BaBePH (P3m1) by SCAN+rVV10 => calculated E_g 1.7 eV
MgZn3O4 (P-43m), -4.5% uniaxial strain along [001], other dimensions held by MN15 => calculated E_g 4.9 eV [experimental value: MgZn3O4 (alloy, P63mc): band gap = 3.83 eV (film, optical absorption)]